CdAl (space group Pm-3m) | PET-MAD-S 1.6 (machine-learned potential) | relative total energy (Fd3̄m phase taken as zero) 22.04 meV/atom
cubic HfSb (space group Pm3̄m) | GGA-PBEsol | density ρ 11.60 g/cc | nearest-neighbor distance averaged over all atoms 3.034 Å | a 3.503 Å | Sb-site bond length averaged over the 8 nearest neighbours 3.034 Å
C, 2D sheet | r²SCAN (remark: doubtful) | E_vac − EF 4.27 eV
trigonal Al₃In₅N₈ (space group P3m1) | PET-MAD-S 1.6 (machine-learned potential) | formation energy from the elements -0.58 eV/atom
monoclinic SnAg₂Au₃ (space group C2/m), +2.4% biaxial strain in the (001) plane | MACE-MPA-0 (machine-learned potential) | mean atomic volume 19.6 A^3/atom
orthorhombic Ti₂N₂O (space group Cmc2₁) | GGA-PBE (remark: doubtful) | reciprocal of the direction-averaged inverse hole effective mass 1.825 m0
trigonal Ni₆Fe₃GeSi₂ (space group P3̄m1) | GGA-PBEsol | formation energy from the elements -0.27 eV/atom
orthorhombic AlPtRhFe (space group Pmmm), +2% uniaxial strain along [010] | GGA-PBEsol | magnetization M 0.95 μB/atom
tetragonal TiHfO₄ (space group P4̄m2) | PBE+U | computed smallest direct gap 2.836 eV
monoclinic SnSi₃O₈ (space group C2/m), +1% biaxial strain in the (100) plane | WC | reciprocal of the direction-averaged inverse hole effective mass 1.314 m0 | ΔE vs. the undeformed cell 2.520 meV/atom | mean in-plane stress (negative in compression) 4.563 GPa
monoclinic AlGaIn₂N₄ (space group Cm) | PET-MAD-S 1.6 (machine-learned potential) | formation energy from the elements -0.54 eV/atom
trigonal Al₂Nb₃Ti₃C₄ (space group P3̄m1), +1% biaxial strain in the (0001) plane | GGA-PBEsol | relative change in the (0001) interplanar spacing -0.773 %
rutile TiO₂, -1% uniaxial strain along [100] | GFN1-xTB (tight binding) | mean atomic volume 9.2 A^3/atom; vs lab value: unstrained TiO2 (P42/mnm): volume 10.39 Å³/atom (300 K, diffraction)
BeO (space group F-43m) | WC | formation energy from the elements -2.81 eV/atom; vs lab value: BeO (α, P63mc): formation enthalpy -145.4 kcal/mol, or -3.153 eV/atom (298 K)
tetragonal MgGeSi₂As₄ (space group I4̄) | GGA-PBEsol | DOS near EF (about ±0.2 eV) 0.242 states/eV per atom
cubic BiCuK₂Br₆ (space group Fm3̄m), at 1 GPa | RPBE | CBM effective mass 0.30 m0
tetragonal Ag₃Cu₂Au₃ (space group P4̄m2), +1.5% biaxial strain in the (001) plane | EAM (force field) | mean atomic volume 15.8 A^3/atom
orthorhombic CoLa₄NaO₈ (space group Cmmm) | PBE+U | formation energy from the elements -3.12 eV/atom
monoclinic MnCl₂ (space group C2/m), -2% biaxial strain in the (001) plane | HSE | maximum atom-resolved spin moment 4.462 Bohr magnetons
trigonal CdSn₂SeTe₂ (space group P3m1) | GGA-PBE | G_Hill 12.94 GPa | E_Hill 35.45 GPa | c11 68.44 GPa | c12 28.54 GPa | c13 43.07 GPa | c33 46.27 GPa
trigonal Fe₂SeTe (space group P3m1) | rSCAN | DOS near EF (about ±0.2 eV) 0.875 states/eV per atom | mean Fermi speed 1.583 10⁵ m/s | maximum atom-resolved spin moment 3.116 Bohr magnetons
tetragonal TiHf₂C₃ (space group I4/mmm) | PET-OMat-S (machine-learned potential) | formation energy from the elements -0.91 eV/atom
monoclinic PdAg₂P₂O₇ (space group C2/c), -1% biaxial strain in the (010) plane | HSE06@PBE | computed smallest direct gap 3.180 eV
trigonal Ga₃N₂As (space group P3m1), +0.5% biaxial strain in the (0001) plane | r²SCAN | relative change in the (0001) interplanar spacing -0.235 %
hexagonal Pt₂SrBaO₆ (space group P6̄m2) | LAK | CBM effective mass 0.90 m0
rhombohedral TiCdO₃ (space group R3c), on the lattice of CdZrO3 | GGA-PBEsol | nearest-neighbor distance averaged over all atoms 1.944 Å | Ti-site bond length averaged over the 6 nearest neighbours 2.099 Å
monoclinic AlGa₃In₄N₈ (space group Pm), +4.5% shear strain between [001] and [010] | GGA-PBE | computed band gap Eg 0.36 eV
B2 AlIr (space group Pm3̄m) | PW91 (remark: doubtful) | DOS near EF (about ±0.2 eV) 0.253 states/eV per atom
monoclinic Ge₃Sn₃Si₂ (space group Cm) | GGA-PBE | computed band gap Eg 0.00 eV
orthorhombic SiGeO₄ (space group Cmmm), -1.5% uniaxial strain along [001] | GGA-PBE | a 6.162 Å | unit cell dimension b 6.230 Å | c lattice constant 2.759 Å | density ρ 5.165 g/cc | nearest-neighbor distance averaged over all atoms 1.818 Å | minimum first-shell coordination distance d_min of O 1.794 Å
rock-salt GeTe | HSE06@PBE | computed smallest direct gap 0.351 eV
α-Hf | rSCAN | computed band gap Eg 0.00 eV; vs lab value: band gap 0 eV (hcp, a metal, no gap)